Computed values

| crystal | symmetry | case | method | volume [Å³ per atom] | experiment |
|---|---|---|---|---|---|
| NiAg5In4 | C2/m | under biaxial strain of -1.2% in the (001) plane | PET-OMat-S (machine-learned potential) | 21 | - |
| Ge4SSe2Te | P2/m | - | DFT (LDA) | 22 | - |
| C14H6Mn2O6 | P-1 | at 1.5 gigapascals | HSE06+D3 | 11 | C14H6Mn2O6 (P-1) at ambient pressure: volume 12.14 Å³/atom (150 K, diffraction) |
| Pb2Ge2SSe3 | I4/mmm | at 4 gigapascals | DFT-r2SCAN | 24 | - |
| Sr2UZnO6 | Fm-3m | - | DFT-PBEsol | 14 | - |
| 1T-titanium diselenide | P-3m1 | -0.75% axial strain in the [11-20] direction | r2SCAN+D3(BJ) | 22 | unstrained TiSe2 (P-3m1): volume 21.80 Å³/atom (diffraction) |
| Sn2GeSe6 | P-3m1 | - | rev-vdW-DF2 | 25 | - |
| Hg3Zn2S5 | R3m | - | DFT-PBEsol | 23 | - |
| YSi3 | Pm-3m | - | DFT-HSE06 | 18 | - |
| Co2Ni3Cu2Al7 | Amm2 | under biaxial strain of -2% in the (010) plane | MACE-MPA-0 (machine-learned potential) | 12 | - |
| IrAg7 | Fm-3m | - | DFT-r2SCAN | 17 | - |
| hexagonal dysprosium oxide | - | - | DFT-PBEsol | 13 | Dy2O3 (Ia-3): volume 15.01 Å³/atom (diffraction) |